* zirconium triselenide (space group P2₁/m, #11), +0.75% uniaxial strain along [100]: GFN1-xTB (tight binding) cell volume per atom 22.1 A^3/atom; vs experiment: unstrained ZrSe3 (P21/m): volume 23.89 Å³/atom (diffraction)